First-principles data

Hf5P4 in I4/m
functional: r²SCAN
electronic DOS in a window of about ±0.2 eV centered on the Fermi energy: 0.507 states/eV per atom

AuRb2Cs2Br2Cl in P2/m
functional: rSCAN
theoretical lowest direct bandgap: 3.794 eV

Pb3Sb2O8 in C2/m, +1.5% biaxial strain in the (001) plane
functional: rev-vdW-DF2
electron effective mass m*: 0.37 m₀

C7H8S in P21, (010) in-plane biaxial strain of +3.6%
functional: EV93
remark: doubtful
hole effective mass (harmonic mean over directions): 5.799 m₀

NTe in Cmcm
functional: rev-vdW-DF2
electronic DOS in a window of about ±0.4 eV centered on the Fermi energy: 0.238 states/eV per atom

SbInSeTe2 in R3m
functional: LDA
volume per atom: 28.6 Å^3/atom

Cs4Ag4Tl4BiSb3 in R3m
functional: PET-OMat-S (machine-learned potential)
Hill shear modulus: 9.07 GPa
VRH Young's modulus: 23.33 GPa
elastic constant C11: 39.53 GPa
elastic constant C12: 18.39 GPa
elastic constant C13: 10.51 GPa
elastic constant C33: 19.67 GPa

C14H10N4O4 in P-1, P = 1 GPa
functional: HSE06+D3
electron effective mass m*: 3.46 m₀

Sc2Re2BC2 in P1
functional: r²SCAN
E_form: -0.49 eV/atom

HgAg2GeS2Te2 in Aem2
functional: PBEsol
remark: doubtful: two programs disagree under PBEsol
extinction coefficient κ (λ = 589 nm): 1.170

CaAt2 in P-3m1, (0001) in-plane biaxial strain of +1%
functional: r²SCAN+rVV10
volume per atom: 43.8 Å^3/atom

Al6MnLa in P4/mmm
functional: HSE06
remark: doubtful
volume per atom: 19.9 Å^3/atom

TiZrK2O6 in Cm, -0.8% [100] uniaxial strain
functional: DD-r²SCANH
theoretical lowest direct bandgap: 5.114 eV

ZrCaSe3 in Pnma, with the lattice vectors of SrZrSe3
functional: PBEsol
theoretical lowest direct bandgap: 0.232 eV

Sn4PdRhBa2 in Amm2, (100) in-plane biaxial strain of +1.5%
functional: PBEsol
theoretical VBM–CBM gap: 0.00 eV

ZrPbN2 in I-42d
functional: PET-MAD-S 1.6 (machine-learned potential)
remark: without LO-TO splitting
highest optical phonon frequency at Γ: 762 cm-1

C20H8S2 in P21/c
functional: RS-DDH
theoretical VBM–CBM gap: 3.39 eV

CdAg2SiSe3Te in Cm
functional: r²SCAN
electron effective mass m*: 0.11 m₀

CdSiAsP in I212121
functional: revM06
theoretical VBM–CBM gap: 3.06 eV

Rh5Co in P-3m1
functional: BEEF-vdW
electronic DOS in a window of about ±0.2 eV centered on the Fermi energy: 1.296 states/eV per atom
spin polarisation of the electronic states near the Fermi level: -8.20 %
largest atomic spin magnetic moment: 1.735 Bohr magnetons

In2CuLiSe2S2 in C2
functional: PBEsol
electron effective mass m*: 0.11 m₀

SnTiScN in P-3m1
functional: PBEsol
bulk modulus B: 133 GPa

Zn2GeSiN4 in I-42m
functional: RPA@r²SCAN
E_form: -0.55 eV/atom

Zn5HgS5Se in P3m1
functional: PBEsol
softest optical mode frequency at q = 0 (negative if unstable): 26.44 cm-1
lowest photon energy hν with α ≥ 10 μm⁻¹: 2.951 eV
reflectance R at λ = 589 nm: 23.63 %
real refractive index (589 nm): 2.870
extinction coefficient κ (λ = 589 nm): 0.236
real refractive index (193 nm): 2.433

Pt4Mn3Fe in I4/mmm, on the lattice of Ni4Mn3Fe
functional: r²SCAN-L
net magnetic moment μ: 1.62 μ_B/atom

SnH2F2 in C2/c
functional: mBEEF
remark: doubtful: it includes the strain energy of another functional's geometry
E_form: -1.21 eV/atom

tetragonal RuSrO3 in I4/mcm, P = 1.5 GPa
functional: LDA+SOC
electronic DOS in a window of about ±0.2 eV centered on the Fermi energy: 0.726 states/eV per atom
largest atomic spin magnetic moment: 0.828 Bohr magnetons
magnitude of the largest atomic orbital magnetic moment: 0.014 Bohr magnetons
experiment: RuSrO3 (Pnma) at ambient pressure: ordered moment = 1.4 μB (for Ru, neutron powder diffraction)

γ-TeO2
functional: r²SCAN
volume per atom: 15.8 Å^3/atom
experiment: volume = 15.23 Å³/atom (diffraction)

Kr in Fm-3m, P = 8 GPa
functional: r²SCAN
remark: doubtful
hole effective mass (harmonic mean over directions): 0.986 m₀

GaInAg2Pt4 in P4/mmm, (001) in-plane biaxial strain of -2%
functional: MS-B86bl
electronic DOS in a window of about ±0.4 eV centered on the Fermi energy: 0.290 states/eV per atom

Bi2CdS4 in R-3m, -0.75% [1-100] uniaxial strain
functional: HSE06+D3
cell length a: 3.957 Å
c: 37.65 Å
crystallographic density D_x: 6.397 g/cm³
average nearest-neighbor distance ⟨d_NN⟩: 2.700 Å
distance from sulfur to the closest atom in its first coordination shell: 2.689 Å
largest S–ligand distance in the first coordination shell: 2.968 Å

MnNaO2 in P2/c
functional: r²SCAN
net magnetic moment μ: 0.00 μ_B/atom